Crystal & Symmetry & System & Theory & VBM depth below vacuum [eV] & experiment \\
\hline
SnNbS3Se & Cm & isolated sheet, 1 layer & rVV10 & 5.76 & - \\
3C-GaP(110) surface & - & 5.8 Å film & LAK & 5.78 & ionisation energy 6.01 eV ((110) face) \\
ilmenite-type SnMgO3(0001) surface & - & 18.8 Å film & GGA-PBEsol & 6.18 & - \\
MgO & Fm-3m & (001) surface, 12.6 Å film & PBE0@PBE & 6.89 & MgO (Fm-3m): ionisation energy 6.7 eV (MIES) \\
BP & P6_3/mmc & isolated sheet, 2 layers & DFT-LDA & 5.39 & - \\
Sn2PbCdCl8 & - & isolated sheet & GGA-PBEsol & 6.87 & - \\
wurtzite SiC(11-20) surface & - & 12.3 Å film, hydrogen-capped & GGA-PBE & 5.00 & - \\
B1 CaO(110) surface & - & 13.7 Å film & PBE+D3(BJ) & 3.65 & - \\
ordered In0.25Al0.75As(010) surface & Cm & 4.1 Å film & HSE06@PBE & 5.90 & - \\
ordered Sc2Se1.5Te1.5 & - & isolated sheet & GGA-PBE & 5.51 & - \\
ordered AlP0.2As0.6Sb0.2(11-20) surface & R3m & 8.1 Å film & PBE+D3(BJ) & 5.15 & - \\
cotunnite-type BaH2(010) surface & - & 4.1 Å film & r²SCAN & 4.45 & - \\